First-principles data

SSeSn3Te in I4mm, No. 107; DFT (PBEsol); volume: 27.3 Å³ per atom
AsIn2P in P-4m2, No. 115; DFT (PBE); volume: 28.0 Å³ per atom
BrGeI2Rb in Cm, No. 8, uniaxial strain ε = +1.2% along [001]; DFT (PBE); volume: 45.0 Å³ per atom
ScGaO3 in P63/mmc, +2% biaxial strain in the (0001) plane; PET-OMat-S (machine-learned potential); volume: 11.6 Å³ per atom
TaSb2 in C2/m; r2SCAN meta-GGA; volume: 22.8 Å³ per atom
NbO6Sr2Ti in P4/mmm, No. 123, uniaxial strain ε = -1% along [001]; DFT (PBEsol); volume: 12.5 Å³ per atom
GeScSbTe4 in I-4m2; DFT (PBE); volume: 31.2 Å³ per atom
KBiO2 in C2/c; PET-MAD-S 1.6 (machine-learned potential); volume: 19.1 Å³ per atom; vs measured: volume = 18.92 Å³/atom (diffraction)